We ran PET-MAD-S 1.6 (machine-learned potential) on trigonal ZnCuS2 (#156) and found that its C44 is 21.31 GPa.
When trigonal ZnCd7Se8 (#156) is calculated with PET-OMat-S (machine-learned potential), the C44 is 14.37 GPa, the Hill-averaged Poisson ratio is 0.344, the longitudinal acoustic velocity (polycrystalline average) is 3.554 km/s, the S-wave velocity of the polycrystalline material is 1.736 km/s and the Debye temperature from elastic constants is 188.7 K.
We ran PET-OMat-S (machine-learned potential) on trigonal NbSiC2 (#156) and found that its C44 is 21.43 GPa and its Hill-averaged Poisson ratio is 0.362.
When VTa5C6 (P-3m1) is calculated with PET-OMAD-S (machine-learned potential), the C44 is 213.2 GPa, the Hill-averaged Poisson ratio is 0.270, the longitudinal acoustic velocity (polycrystalline average) is 6.222 km/s, the S-wave velocity of the polycrystalline material is 3.495 km/s and the Debye temperature from elastic constants is 527.4 K.
We ran MACE-MPA-0 (machine-learned potential) on LiNbO3-type MgTiO3 (R3c) and found that its C44 is 63.31 GPa, its Hill-averaged Poisson ratio is 0.290, its longitudinal acoustic velocity (polycrystalline average) is 8.244 km/s, its S-wave velocity of the polycrystalline material is 4.483 km/s and its Debye temperature from elastic constants is 677.9 K. When MgTiO3 (R-3) is measured, the Debye temperature is 687 K (from elastic constants, from the density and sound velocities measured by Liebermann). When MgTiO3 (ilmenite structure, R-3) is measured, the longitudinal speed of sound is 8.38 km/s (polycrystal) and the transverse speed of sound is 4.49 km/s (polycrystal).
We ran MACE-MPA-0 (machine-learned potential) on SrTi3O6 (P4/mmm) and found that its C44 is 0.49 GPa and its Hill-averaged Poisson ratio is 0.429.
When InGa2As3 (P63mc) is calculated with PET-OMat-S+D3(BJ) (machine-learned potential), the C44 is 25.59 GPa, the Hill-averaged Poisson ratio is 0.283, the theoretical Vickers hardness (Hv, empirical model) is 4.596 GPa, the longitudinal acoustic velocity (polycrystalline average) is 4.338 km/s, the S-wave velocity of the polycrystalline material is 2.388 km/s and the Debye temperature from elastic constants is 271.6 K.
When wurtzite InAs (#186) (at the lattice parameters of InP) is calculated with MACE-MPA-0 (machine-learned potential), the C44 is 17.35 GPa, the Hill-averaged Poisson ratio is 0.390, the longitudinal acoustic velocity (polycrystalline average) is 4.281 km/s, the S-wave velocity of the polycrystalline material is 1.821 km/s and the Debye temperature from elastic constants is 205.1 K. In the lab, unstrained InAs (F-43m) shows a Poisson's ratio of 0.282 (isotropic average of measured elastic constants), a longitudinal speed of sound of 4.2 km/s and a transverse speed of sound of 2.35 km/s. In the lab, unstrained InAs (sphalerite, F-43m) shows a Debye temperature of 249 K (0 K).
We ran PET-MAD-S 1.6 (machine-learned potential) on rhombohedral InBNSb (#160) and found that its C44 is 12.14 GPa.
We ran GGA-PBE on trigonal AlGa2P2Sb (#156) and found that its C44 is 34.64 GPa, its Hill-averaged Poisson ratio is 0.253, its theoretical Vickers hardness (Hv, empirical model) is 5.712 GPa, its longitudinal acoustic velocity (polycrystalline average) is 5.293 km/s, its S-wave velocity of the polycrystalline material is 3.042 km/s and its Debye temperature from elastic constants is 350.2 K.
When ZrCoGe2Si2 (R3m) is calculated with MACE-MPA-0 (machine-learned potential), the C44 is 84.04 GPa, the Hill-averaged Poisson ratio is 0.290, the longitudinal acoustic velocity (polycrystalline average) is 5.702 km/s, the S-wave velocity of the polycrystalline material is 3.102 km/s and the Debye temperature from elastic constants is 404.8 K.
We ran PET-OMat-S (machine-learned potential) on SnSi3CGe3 (R3m) and found that its C44 is 38.93 GPa, its Hill-averaged Poisson ratio is 0.255, its theoretical Vickers hardness (Hv, empirical model) is 6.917 GPa, its longitudinal acoustic velocity (polycrystalline average) is 5.579 km/s, its S-wave velocity of the polycrystalline material is 3.199 km/s and its Debye temperature from elastic constants is 389.3 K.
When trigonal Pt2SnS6 (#164) is calculated with PET-OMat-S+D3(BJ) (machine-learned potential), the C44 is 24.20 GPa and the Hill-averaged Poisson ratio is 0.220.
We ran GGA-PBEsol on V (Im-3m) and found that its C44 is 21.56 GPa. Experimentally, it has a C44 of 42.6 GPa (single crystal, 300 K).
We ran PET-OMAD-S (machine-learned potential) on rhombohedral ZnCdAsCl (#160) and found that its C44 is 6.21 GPa.
When In4PAs2Sb (R3m) is calculated with PET-MAD-S 1.6 (machine-learned potential), the C44 is 22.14 GPa, the Hill-averaged Poisson ratio is 0.303, the theoretical Vickers hardness (Hv, empirical model) is 3.711 GPa, the longitudinal acoustic velocity (polycrystalline average) is 4.006 km/s, the S-wave velocity of the polycrystalline material is 2.131 km/s and the Debye temperature from elastic constants is 230.2 K.